## SnFeCo2 [P4/mmm, tetragonal]
DFT (r2SCAN) results
magnetic moment: 1.5 μB/atom
measured: SnFeCo2 (Fm-3m): saturation moment per atom = 1.295 μB (film, 5 K, magnetometry)

## VPb2I6 [C2/m]
LDA+U results
magnetic moment: 0.3 μB/atom

## CuPtCo [P4/nmm, tetragonal]
DFT-LDA results
magnetic moment: 0.6 μB/atom

## B2 PdMn [Pm-3m, cubic], ε_biax = -2% in the (110) plane
DFT (PBEsol) results
remark: not the ground state
magnetic moment: 2.2 μB/atom

## Ir2Mn [Cmmm, orthorhombic], ε_[010] = +3.6%, uniaxial
LDA (VWN) results
magnetic moment: 0.8 μB/atom

## cubic MnZrF6 [Fm-3m], -0.5% biaxial strain in the (001) plane
hybrid DFT (HSE06) results
magnetic moment: 0.6 μB/atom

## L10 NiFe [P4/mmm], +1.5% biaxial strain in the (110) plane
vdW-DF2 results
magnetic moment: 1.6 μB/atom
measured: unstrained Fe0.5Ni0.5 (alloy, Fm-3m): saturation moment per atom = 1.56 μB (single crystal, 300 K, disordered, volume magnetization)

## Co3FeCe2P4 [C222, orthorhombic]
optB86b-vdW results
magnetic moment: 0.2 μB/atom

## ReSeTe [P3m1, trigonal], fixed CrSeTe cell
r2SCAN+rVV10 results
magnetic moment: 0.5 μB/atom

## VCdO3 [Cmcm, orthorhombic]
DFT (r2SCAN) results
magnetic moment: 0.2 μB/atom
measured: VCdO3 (Pnma): net moment = 0.2 μB/atom (roughly, at 2 K, by SQUID magnetometry, on a polycrystal)

## CoAl2 [Fm-3m], on the lattice of PtAl2
r2SCAN+rVV10 results
magnetic moment: 0.0 μB/atom

## Ir7Fe [Fm-3m, cubic]
r2SCAN+rVV10 results
remark: not the ground state
magnetic moment: 0.5 μB/atom

## Ni4Au [R-3m], at 4 GPa
DFT-LDA results
magnetic moment: 0.4 μB/atom

## KMnS2 [I-4m2]
PBEsol+SOC results
remark: not the ground state
magnetic moment: 1.0 μB/atom

## V2SiO5 [I4_1/amd, tetragonal], ε_[001] = -3%, uniaxial
DFT (r2SCAN) results
magnetic moment: 0.5 μB/atom

## L12 Pd3Fe, under 5 GPa pressure
DFT (PBEsol) results
magnetic moment: 1.1 μB/atom
measured: Pd3Fe (Cu3Au type, Pm-3m) at ambient pressure: saturation moment per atom = 1.1 μB (polycrystal, atomically ordered, extrapolated to 0 K, magnetisation)